Computed values

MoRh2Al5 [Cm] / hybrid DFT (HSE06) / volume per atom 14 Å³ per atom
Ca3SiO [Imma, no. 74] / DFT-PBEsol / volume per atom 20 Å³ per atom; vs experiment: Ca3SiO (Pnma): volume 20.98 Å³/atom (diffraction)
Pb4H6Cl10Si4 [P-1, no. 2], [100] axis strained uniaxially by -3.6% / HSE06+D3(BJ) / volume per atom 24 Å³ per atom
Nb4Mn2Ir4NiPtAl4 [I-42m, no. 121] / DFT-PBEsol / volume per atom 14 Å³ per atom